Q: What does TPSS give for ordered GeSe<sub>0.4</sub>Te<sub>0.6</sub> (R-3m, rhombohedral) (pressure: 1 GPa)?
A: The V/N is 24.7 Å^3/atom.

Q: What does MACE-MPA-0 (machine-learned potential) give for TiO<sub>2</sub>-II (Pbcn, orthorhombic)?
A: The V/N is 10.6 Å^3/atom.
When TiO2 (P42/mnm) is measured, the volume is 10.39 Å³/atom (300 K, diffraction).